Calculated properties

Al6PAs2Sb3 in P3m1, +0.75% biaxial strain in the (0001) plane | M05 | theoretical energy band gap: 1.54 eV
FeNi<sub>2</sub>Te<sub>4</sub> in C2/m | r2SCAN meta-GGA | shortest Te nearest-neighbour distance: 2.540 Å | longest Te bond length in the first coordination shell: 2.713 Å
RhB in P63/mmc | DFT (PBEsol) | volume per atom: 10.0 Å³ per atom
fcc copper, +2% uniaxial strain along [110] | DFT (PBEsol) | volume per atom: 11.4 Å³ per atom [experimental value: unstrained Cu (Fm-3m): volume = 11.49 Å³/atom (180 K, diffraction)]
HfTiN in P3m1 | r2SCAN meta-GGA | softest optical mode frequency at q = 0 (negative if unstable): 167.8 cm⁻¹
NiCuBi<sub>2</sub> in P-3m1 | r2SCAN meta-GGA | volume per atom: 20.3 Å³ per atom
SrNi<sub>2</sub>Sb<sub>2</sub> in P-3m1 | r2SCAN meta-GGA | softest optical mode frequency at q = 0 (negative if unstable): 51.07 cm⁻¹
TiSn3S3Se5 in P3m1, +1.6% uniaxial strain along [1-100] | rVV10 | strain averaged over the two transverse directions: -0.419 %
Y2InN in P63/mmc | r2SCAN meta-GGA | phonon contribution to the basal-plane electrical resistivity at 300 K: 37.19 μΩ·cm | e-ph resistivity at 300 K (I ∥ c): 188.0 μΩ·cm | electron-phonon coupling constant λ: 0.758 | electron MFP at 300 K: 3.496 nm
C4O6 in P21/c | G0W0+BSE | E<sub>b</sub> (lowest direct exciton): 1.810 eV | optical gap (lowest bright exciton): 4.890 eV | 589 nm refractive index with excitonic contributions included: 1.643
Ta3Zr5 in P4/mmm | DFT (PBEsol) | electronic density of states near the Fermi level (within about 0.2 eV): 1.657 states/eV per atom
IrRh<sub>5</sub>Ni<sub>3</sub> in P31m | r2SCAN meta-GGA | magnetic moment: 0.39 μB per atom
ordered Zn<sub>0.5</sub>Hg<sub>0.5</sub>S in Pmn2<sub>1</sub> | HSE06 hybrid DFT | volume per atom: 23.9 Å³ per atom
BaIrRhO<sub>6</sub> in P312, +0.5% uniaxial strain along [0001] | HISS+SOC | volume per atom: 14.7 Å³ per atom
Pb<sub>4</sub>CdTe<sub>5</sub> in I4/m | PET-OMat-S (machine-learned potential) | ΔE<sub>f</sub>: -0.38 eV/atom
hexagonal FeGe in P6/mmm, -1.5% biaxial strain in the (10-10) plane | MACE-MPA-0 (machine-learned potential) | softest optical mode frequency at q = 0 (negative if unstable): 126.0 cm⁻¹